{"formula": "NbBe12", "sg": "I4/mmm", "case": "neutral Be vacancy (10-fold site), 52-atom cell", "xc": "r2SCAN meta-GGA", "density of states within about 0.4 eV of the Fermi energy [states/eV per atom]": 0.198}
{"formula": "orthorhombic lanthanum gallium oxide", "sg": "Pnma", "case": "Y dopant on a La site, 1 in 8", "experimental value": "undoped LaGaO3 (Pnma): band gap = 4.4 eV", "xc": "GW (G0W0 from r²SCAN)", "computed largest gap near E_F [eV]": 5.720, "computed energy gap between occupied and unoccupied states [eV]": 5.720}
{"formula": "Mn2MgF6", "sg": "R-3", "case": "(10-11)-oriented surface, 9.2 Å film", "xc": "r²SCAN+rVV10", "computed electronic band gap [eV]": 3.08}
{"formula": "Ta3WMo8", "sg": "Immm", "case": "(001) surface, 9.5 Å film", "xc": "EAM (force field)", "surface formation energy [J/m2]": 2.34}
{"formula": "NbZr3Hf3N8", "sg": "R-3m", "case": "neutral Hf self-interstitial, 30-atom cell", "xc": "DFT (PBEsol)", "density of states within about 0.4 eV of the Fermi energy [states/eV per atom]": 0.290}
{"formula": "CuTbSi", "sg": "P63/mmc", "experimental value": "ordered moment = 8.7 μB (Ni2In type, for Tb)", "xc": "r2SCAN meta-GGA", "density of states within about 0.4 eV of the Fermi energy [states/eV per atom]": 0.565, "spin polarization around the Fermi energy [%]": -13.21, "maximum local spin moment [μB]": 6.040}
{"formula": "Ga3AlN4", "sg": "Fmm2", "case": "neutral O interstitial, 32-atom cell", "xc": "HSE06 hybrid DFT", "largest displacement magnitude among host-lattice atoms [Å]": 0.530}
{"formula": "Bi3PS3", "sg": "P21/m", "xc": "PET-OMat-S (machine-learned potential)", "ΔE_f [eV atom⁻¹]": -0.18}
{"formula": "NiVBaAs2", "sg": "I-4m2", "case": "(100)-oriented surface, 4.0 Å film", "xc": "r2SCAN meta-GGA", "valence band maximum below the vacuum level [eV]": 4.28}
{"formula": "Hf4Zr4CN", "sg": "C2/m", "xc": "PET-OMAD-S (machine-learned potential)", "mean atomic volume [Å³ per atom]": 18.4}
{"formula": "ordered Sn0.5Ge0.25Si0.25", "sg": "P-3m1", "xc": "HSE12s", "density of states within about 0.4 eV of the Fermi energy [states/eV per atom]": 0.172}
{"formula": "Al6PtNi3Ru2", "sg": "P4/mmm", "case": "Ge dopant on an Al site (site 1 of 3), 16.7% Ge", "xc": "r2SCAN meta-GGA", "cell length a [Å]": 2.994, "c-axis length [Å]": 17.33, "⟨d⟩ from the doped site to its 14 NNs [Å]": 2.803, "volumetric strain based on volume per atom [%]": 1.454}